Within MACE-MPA-0 (machine-learned potential), LaIrGe3 (I4mm) (at 6 GPa) is found to have a lowest Γ-point phonon frequency excluding acoustic modes (imaginary reported as negative) of 90.40 cm-1. InGaAl3N5 (R3m, #160) (+2% biaxial strain in the (0001) plane) was studied in DFT-r2SCAN, where its electron band mass equals 0.22 m0. Zr2Au3In3 (Amm2, #38) was studied in DFT-PBE, where its atomic volume equals 20.7 Å3/atom. Co3Fe (P-3m1, #164) was studied in PET-OMat-S (machine-learned potential) (remark: without LO-TO splitting), where its highest optical phonon frequency at Γ equals 272 cm-1. TiV3O6 (R3, #146) (+1% biaxial strain in the (0001) plane) was studied in DFT-r2SCAN, where its D(E_F) equals 0.653 states/eV per atom, its near-E_F spin polarization equals -2.62 % and its largest on-site spin moment equals 1.570 μB. BaAl2ZrO6 (P4/mmm, #123) was studied in DFT-PBEsol, where its lowest Γ-point phonon frequency excluding acoustic modes (imaginary reported as negative) equals -254.9 cm-1 and its direction-averaged optical dielectric constant equals 5.570. Experimentally, LiHS (Pmc21) has a = 6.149, b = 3.938, c = 7.834 Å (diffraction, on the paper's own axes). Experimentally, LiHS (P42/mmc) has a density of 1.38 g/cm³. LiHS (Pmc2_1, #26) was studied in DFT-PBE, where its lattice constant a equals 6.165 Å, its unit-cell parameter b equals 3.940 Å, its lattice parameter c equals 7.878 Å, its mass density equals 1.389 g cm⁻³ and its mean nearest-neighbor separation equals 1.733 Å. TiSiN2O (P2_1, #4) (+1.5% biaxial strain in the (001) plane) was studied in DFT-r2SCAN, where its total energy per atom referenced to zero strain equals 3.325 meV atom⁻¹ and its mean biaxial stress (tension positive) equals 2.752 GPa. Within MACE-MPA-0 (machine-learned potential), TiTaNbC3 (I4mm, #107) (-1% uniaxial strain along [110]) is found to have a total energy per atom referenced to zero strain of 2.180 meV atom⁻¹ and a uniaxial stress (tension positive) of -6.480 GPa. Within DFT-PBEsol, ordered Ta1.5Nb0.5Se5 (Cm, #8) is found to have an atomic volume of 27.5 Å3/atom. Cd4Mn2Se3Te3 (Pm, #6) (-3.6% biaxial strain in the (001) plane, other dimensions held) was studied in DFT-HSE06, where its largest on-site spin moment equals 4.474 μB. Within SCAN, ordered Mo0.75W0.25Te2 (Imm2, #44) (remark: doubtful) is found to have a harmonic average of the effective mass of holes over crystal directions of 0.611 m0. When AgCl (Fm-3m) is measured, the density is 5.589 g/cm³ (273 K, given as specific gravity). TlI-type AgCl was studied in DFT-r2SCAN, where its lattice constant a equals 3.728 Å, its unit-cell parameter b equals 11.11 Å, its lattice parameter c equals 3.937 Å, its mass density equals 5.841 g cm⁻³, its mean nearest-neighbor separation equals 2.732 Å and its shortest interatomic distance involving Ag equals 2.732 Å. In experiments on unstrained WN (P-6m2), the volume is 10.23 Å³/atom (diffraction). WN (P6_3mc, #186) (+3% biaxial strain in the (0001) plane) was studied in DFT-PBEsol, where its atomic volume equals 12.0 Å3/atom. Within DFT-PBEsol, TaVSe5 (I4mm, #107) (at 0.5 GPa) is found to have a N(E) within ~0.2 eV of E_F of 0.661 states/eV per atom. YScTa2O8 (P2, #3) was studied in DFT-PBEsol, where its lattice constant a equals 4.956 Å, its unit-cell parameter b equals 5.646 Å, its lattice parameter c equals 5.174 Å, its mass density equals 7.167 g cm⁻³, its mean nearest-neighbor separation equals 1.965 Å and its β (conventional cell) equals 93.41 deg. Within PET-MAD-S 1.6 (machine-learned potential), tetragonal SrSnO3 (I4/mcm, #140) (at 2.5 GPa) is found to have a ΔH relative to Pm-3m of -28.61 meV atom⁻¹. Si2GeO6 (C222, #21) was studied in DFT-r2SCAN, where its electron band mass equals 0.54 m0. VHfSSe3 (Pm) was studied in PBE+D3(BJ), where its mean distance between the hafnium site and the 6 closest atoms equals 2.615 Å. Within PET-OMat-S (machine-learned potential), Pd2AgRu (Fm-3m, #225) is found to have an atomic volume of 15.9 Å3/atom. Within TPSS, B2 RuAl (+0.75% biaxial strain in the (111) plane) is found to have a N(E) within ~0.2 eV of E_F of 0.792 states/eV per atom and an average v_F of 5.540 10⁵ m/s. Within optB86b-vdW, Pb2HfTiO6 (P4/mmm, #123) (remark: doubtful) is found to have an electron band mass of 0.76 m0. Within PBE+D3(BJ), rutile-type SiO2 (at 9 GPa) (remark: doubtful: it includes the strain energy of another functional's geometry) is found to have a ΔH relative to P3121 of -118.8 meV atom⁻¹. Within PBE+SOC, a nanosheet of ordered W0.5Mo0.5S2 (+0.5% uniaxial strain in its plane, at right angles to a shortest lattice vector) is found to have a computed bandgap of 0.00 eV.